Benchmark for TlCu4Se3 (P4/mmm)

Lattice constant c: calculated: DFT (PBEsol) 10.1 Å; r2SCAN meta-GGA 10.16 Å | expt.: 9.837 Å (300 K, powder X-ray diffraction); 9.834 Å
Lattice constant a: calculated: DFT (PBEsol) 3.833 Å; r2SCAN meta-GGA 3.91 Å | expt.: 3.976 Å (300 K, powder X-ray diffraction)